Experiment gives unstrained Si2N2O (Cmc21) a volume of 11.70 Å³/atom (diffraction). sinoite (disilicon dinitride oxide) (biaxially strained by -4.5% in the (010) plane) was studied in PBEsol, where its volume equals 11.1 Å³/atom.
Within PET-MAD-S 1.6 (machine-learned potential), LuReNiAl in F-43m, cubic is found to have a volume of 15.7 Å³/atom.
Hf3NbFe8 in P3m1, trigonal was studied in SevenNet-l3i5 (machine-learned potential), where its volume equals 13.9 Å³/atom.
In the lab, SiO2 (P42/mnm) shows a volume of 7.77 Å³/atom (300 K, diffraction). stishovite (silicon(IV) oxide) in P4_2/mnm, tetragonal was studied in PBE, where its volume equals 8.1 Å³/atom.
Within rev-vdW-DF2, AlB2N3 in Fmm2, orthorhombic (P = 1 GPa) is found to have a volume of 10.5 Å³/atom.
Within PBE, Cu6ZnBi in Pmm2, orthorhombic (biaxially strained by -2% in the (010) plane) is found to have a volume of 14.5 Å³/atom.
In the lab, Ti (P63/mmc) shows a volume of 17.64 Å³/atom (diffraction). Ti in P6/mmm was studied in r2SCAN, where its volume equals 17.0 Å³/atom.
Within SevenNet-0 (machine-learned potential), Li2VAlO4 in P2/m, monoclinic is found to have a volume of 9.0 Å³/atom.
CdHg2S3 in Cm, monoclinic was studied in PBEsol+D3, where its volume equals 24.6 Å³/atom.
Within PBE, GaAlAsSb in R3m, rhombohedral (P = 1 GPa) is found to have a volume of 26.3 Å³/atom.
HfNbN2 in Ama2, orthorhombic was studied in r2SCAN, where its volume equals 11.1 Å³/atom.
Within PET-MAD-S 1.6 (machine-learned potential), GeSi3C3Sn in Pm, monoclinic is found to have a volume of 15.3 Å³/atom.